Calculated properties

As measured, unstrained CdF2 (Fm-3m) has a volume of 13.03 Å³/atom (diffraction). Within LDA, fluorite CdF$_2$ [Fm$\bar{3}$m] ((001) plane strained biaxially by -1.6%) is found to have an atomic volume of 12.3 A^3/atom.

Within GFN1-xTB (tight binding), B$_2$NP [P3m1] (P = 3 GPa) is found to have an atomic volume of 8.8 A^3/atom.

Experiment gives unstrained PbTe (Fm-3m) a volume of 33.90 Å³/atom (diffraction). Within GGA-PBEsol, rocksalt PbTe [Fm$\bar{3}$m] ((001) plane strained biaxially by +0.75%) is found to have an atomic volume of 33.9 A^3/atom.

In the lab, unstrained ZnO (P63mc) shows a volume of 11.90 Å³/atom (293 K, diffraction). wurtzite ZnO (+1.5% [0001] uniaxial strain) was studied in vdW-DF-cx, where its atomic volume equals 12.0 A^3/atom.

BeZnS$_2$ [P$\bar{4}$m2] was studied in LDA, where its atomic volume equals 16.1 A^3/atom.

In the lab, Ta3Sn (Pm-3n) shows a volume of 18.36 Å³/atom (diffraction). Within r²SCAN, Ta3Sn [Pm-3n] is found to have an atomic volume of 18.6 A^3/atom.

Experiment gives unstrained MgAl2O4 (Fd-3m) a volume of 9.87 Å³/atom (diffraction). MgAl2O4 spinel [Fd-3m] (-1.5% biaxial strain in the (001) plane) was studied in PET-OMAD-S+D3(BJ) (machine-learned potential), where its atomic volume equals 9.2 A^3/atom.

Within GGA-PBE, InBP$_2$ [R3m] is found to have an atomic volume of 18.6 A^3/atom.